Simulation summary

[r²SCAN] Ca2PtGe2 (space group C2/m), neutral Ge vacancy (4-fold site), 30-atom cell, from the pure elements: formation energy = 1.7 eV
[GGA-PBEsol] Ag5Al (space group Cmmm): density of states within about 0.4 eV of the Fermi level = 0.299 states/eV per atom
[PET-MAD-S 1.6 (machine-learned potential)] orthorhombic tritantalum pentanitride, vanadium on the Ta site (site 2 of 2), 1 in 18: substitution energy = 1.6 eV
[SevenNet-l3i5 (machine-learned potential)] Pt2SnBi (space group P-6m2), (11-20) surface, 8.5 Å film: surface energy = 0.5 J/m2
[r2SCAN+SOC] MgZr4InC2 (space group P-6m2): density of states within about 0.4 eV of the Fermi level = 0.511 states/eV per atom
[optB88-vdW] Ti2TaAl9 (space group C2/m): density of states within about 0.4 eV of the Fermi level = 0.356 states/eV per atom
[BEEF-vdW] Mn3SnC (space group Cmcm): calculated band gap = 0.0 eV [observed: Mn3SnC (Pm-3m): band gap 0 eV (a metal, no gap)]
[LDA] Cd4S3Se (space group C2/m), (010) face, 3.9 Å film: ionization potential = 5.5 eV
[r²SCAN] Nb5Se4 (space group I4/m), Ni substituting for Nb (7-fold site), 1 in 15: substitution energy = 0.9 eV
[r2SCAN+SOC] Ta4InSe4S4 (space group F-43m): density of states within about 0.4 eV of the Fermi level = 0.471 states/eV per atom
[r²SCAN] TiPd7Cu4 (space group P-3m1): lattice constant a = 4.285 Å, lattice constant c = 10.48 Å
[HSE06] Ba2PtInO6 (space group Fm-3m), N on the O site (N_O), 1 in 24 (remark: doubtful: it includes the strain energy of another functional's geometry): substitution energy = 4.0 eV